First-principles data

Within r2SCAN meta-GGA, greenockite (cadmium sulfide) is found to have a volume per atom of 25.5 Å3/atom. When it is measured, the volume is 25.12 Å³/atom (diffraction).

Within DFT (PBE), güggenite (MgCu2O3) is found to have a density of states within about 0.4 eV of the Fermi energy of 0.367 states/eV per atom, a spin polarisation in the vicinity of the Fermi level of 0.95 % and a largest on-site spin moment of 0.018 Bohr magnetons. In experiments on MgCu2O3 (Pmmn), the ordered moment is 0.32 μB (for Cu, very low temperature).

Within DFT (PBE), orthorhombic SnSiO4 (Immm) is found to have a hole eff. mass (directional harmonic avg.) of 1.551 mₑ and a highest zone-center phonon frequency of the computed cell of 838.8 cm-1.

monoclinic Co2Au2In3Al3 (Pm) was studied in DFT (PBE), where its volume per atom equals 18.0 Å3/atom.

Within HSE06 hybrid DFT, the (10-10) surface of silicon-XII (film thickness: 3.4 Å, termination: H) is found to have a computed direct band gap of 3.571 eV. In experiments on bulk Si (Fd-3m), the smallest direct gap is 3.4 eV (298 K, at Γ).

Within PBE+D3(BJ), a Nb_Ti center in monoclinic TiSnS4 (P2/m) (site fraction 1/4) is found to have a unit-cell parameter a of 5.625 Å, a b of 3.508 Å, a lattice parameter c of 6.291 Å, an average distance from the impurity site to the 6 nearest atoms of 2.470 Å and a relative change in volume per atom of 1.345 %.

The (11-20) surface of InBP2 (P3m1) (3.7 Å film) was studied in DFT (PBE), where its EA equals 4.36 eV.

Within revPBE, the (010) surface of orthorhombic Mn3S2Se (Immm) (thickness t = 9.8 Å) is found to have a vacuum work function of 3.89 eV.

Within WC, Sb substituting for Mo in MoSiC2 (P-4m2) (1 in 8) is found to have a density of states within about 0.4 eV of the Fermi energy of 0.603 states/eV per atom.

The (100) surface of orthorhombic HfWO4 (Pmn2_1) (thickness t = 9.1 Å) was studied in DFT-LDA (remark: doubtful: it includes the strain energy of another functional's geometry), where its surface formation energy equals 1.48 J m-2.

Within DFT (PBEsol), a neutral Ga vacancy in CuPt-ordered AlGaAs2 (R3m) (28-atom cell) (remark: doubtful: the moment doesn't fit the electron count, so bands are partly filled on this k-mesh) is found to have a total magnetization of the cell of 0.755 Bohr magnetons and a largest on-site spin moment of 0.345 Bohr magnetons.

Within DFT-LDA, the (110) surface of orthorhombic ZrSi2 (zirconium disilicide) (Cmcm) (thickness t = 14.3 Å) is found to have a density of states within about 0.2 eV of the Fermi energy of 0.352 states/eV per atom.

Within DFT (PBE), P substituting for C in Hf4CN3 (Pm-3m) (12.5% P) is found to have a density of states within about 0.4 eV of the Fermi energy of 0.341 states/eV per atom.

Within PET-OMat-S (machine-learned potential), trigonal InGaNSb (P3m1) is found to have an incompressibility of 63 GPa.

monoclinic Mg2CdZnSO3 (Pm) was studied in DFT (PBEsol), where its volume per atom equals 14.8 Å3/atom.

Within DFT (PBEsol), a V_Mo[0] center in hexagonal HfMoN2 (P-6m2) (cell size N_atoms = 32) is found to have a density of states within about 0.4 eV of the Fermi energy of 0.447 states/eV per atom.

orthorhombic FeS (iron(II) sulfide) (Pnma) was studied in DFT (PBE), where its volume per atom equals 12.1 Å3/atom. When FeS (P-62c) is measured, the volume is 15.09 Å³/atom (diffraction).

Within r²SCAN+D3(BJ), A7 phosphorus is found to have a volume per atom of 15.4 Å3/atom. Experiment gives P (Cmce) a volume of 19.03 Å³/atom (293 K, diffraction).

A Pb_Al center (site 1 of 2) in trigonal InAl2As3 (P3m1) (-1% (0001) biaxial strain ({111} of the parent cubic lattice), 1 out of 8 replaced) was studied in DFT (PBEsol), where its ΔE_sub equals 1.85 eV.

Within DFT (PBEsol), orthorhombic TaMoIr2Si2 (Pmc2_1) is found to have a unit-cell parameter a of 3.799 Å, a b of 7.176 Å, a lattice parameter c of 6.298 Å, a volumetric mass density of 13.88 g cm⁻³, a mean NN distance of 2.437 Å and an average distance between Ta and its 15 nearest neighbours of 2.923 Å.

The (10-10) surface of trigonal MnFeTe2 (P-3m1) (thickness t = 10.8 Å) was studied in DFT-LDA, where its vacuum work function equals 4.76 eV.

Within DFT (PBE), a (110)-oriented slab of RhAl (rhodium aluminide) (t ≈ 8 Å, outermost Al atoms replaced with Ti) is found to have a vacuum work function of 4.63 eV.

In2AlP3 (Imm2) was studied in DFT (PBEsol), where its volume per atom equals 23.5 Å3/atom.

Within DFT-LDA, a nanosheet of orthorhombic CdSn3O4 (Amm2) (N = 2 layers) is found to have a cleavage energy of 0.63 J m-2.